Simulation summary

r²SCAN+U gives triclinic Fe9Li7O16 [P-1] an enthalpy of formation of -1.86 eV/atom.

r2SCAN predicts that rhombohedral Na3CO3F [R-3c] has an enthalpy of formation of -2.14 eV/atom.

r2SCAN predicts that orthorhombic IrMgLiO4 [Imma] has a calculated smallest valence-to-conduction band separation at the same k-point of 0.89 eV.

r2SCAN predicts that LaTiNbO6 [C2] has a density ρ of 5.40 g/cm^3, an E_compound − E_competing phases of 20 meV/atom and a cohesive energy of the solid of 6.94 eV/atom.

r²SCAN+U gives monoclinic FeLaPbBaO6 [Pc] a mean atomic volume of 13.9 Å3/atom.

HSE06 gives orthorhombic Ru2ZnSe4S [Pca21] a calculated band-gap energy of 1.49 eV.

When PtSnS (orthorhombic) is measured, the density is 10.06 g/cm³ (X-ray density). vdW-DF3-opt2 gives PtSnS [Pca21] a density ρ of 9.81 g/cm^3 and an E_compound − E_competing phases of -106 meV/atom.

RPBE predicts that Ta3ReS6 [P6322] (compare: mixture) has a volume V from the Hammer–Hansen–Nørskov functional (RPBE) of 17.81 Å3/atom and a RPBE formation energy of -0.811 eV/atom.

Experimentally, Al4IrEuSi2 (P4/mmm) has a saturation moment per atom of 0.875 μB (tetragonal ordered KCu4S3-type, single crystal, 2 K, isothermal magnetization). PBE gives tetragonal Al4IrEuSi2 [P4/mmm] a max. atomic moment of 6.71 Bohr magnetons, a Js of 0.00 T, a spin polarization ratio at the Fermi energy (absolute value) of 0.0 % and an energetic preference for ferromagnetism over the lowest-lying alternative ordering of -1 meV per magnetic atom.

r2SCAN gives tetragonal SnHg3ZrTe [P4/nmm] a mean atomic volume of 26.2 Å3/atom.

r2SCAN predicts that tetragonal Os2CeSi2 [I4/mmm] has a density ρ of 11.11 g/cm^3, an E_compound − E_competing phases of -110 meV/atom, a cohesive energy of the solid of 6.69 eV/atom and a total DOS at the Fermi energy of 0.83 per eV per atom.

r²SCAN+rVV10 gives tetragonal OsSr4O6Cl [P4/mmm] a max. atomic moment of 1.29 Bohr magnetons, a Js of 0.00 T and an energetic preference for ferromagnetism over the lowest-lying alternative ordering of -38.1 meV per magnetic atom.

PBE predicts that tetragonal PtLaGeH [I41md] has a net magnetic moment μ of 0.00 μB per atom.

PBE gives LiBaNbO4 [I-4] a mean atomic volume of 17.0 Å3/atom.

r2SCAN gives rhombohedral ZrSrN2 [R-3m] a density ρ of 5.89 g/cm^3 and a cohesive energy of the solid of 5.83 eV/atom.

r2SCAN gives NaMn3Ge4O12 [Im-3] an enthalpy of formation of -1.82 eV/atom.

r²SCAN+rVV10 predicts that orthorhombic Bi4Cd2Ra2Na [Cmce] has an enthalpy of formation of -0.58 eV/atom.

HSE06 predicts that triclinic HfMoO7Se [P1] has a calculated smallest valence-to-conduction band separation at the same k-point of 5.16 eV.

r2SCAN gives rhombohedral SnInCo2Fe2Ti2 [R-3m] a max. atomic moment of 2.02 Bohr magnetons, a Js of 0.00 T, a spin polarization ratio at the Fermi energy (absolute value) of 0.0 % and an energetic preference for ferromagnetism over the lowest-lying alternative ordering of -83 meV per magnetic atom.

r²SCAN+rVV10 gives the (0001) face of rhombohedral YHBr [R-3m] a surface formation energy of 0.12 J/m^2.

r2SCAN predicts that tetragonal UYbN2 [I41/amd] has a density ρ of 12.63 g/cm^3, an E_compound − E_competing phases of 31 meV/atom, a cohesive energy of the solid of 5.89 eV/atom and a total DOS at the Fermi energy of 0.48 per eV per atom.

r2SCAN predicts that cubic barium hexafluorozirconate [Fm-3m] has a density ρ of 2.89 g/cm^3, an E_compound − E_competing phases of 82 meV/atom and a cohesive energy of the solid of 5.72 eV/atom.

r²SCAN+rVV10 gives hexagonal ScCsSe2 [P63/mmc] an enthalpy of formation of -1.87 eV/atom.

r2SCAN predicts that orthorhombic LaCa4SbTe4 [Cmmm] has an enthalpy of formation of -1.80 eV/atom.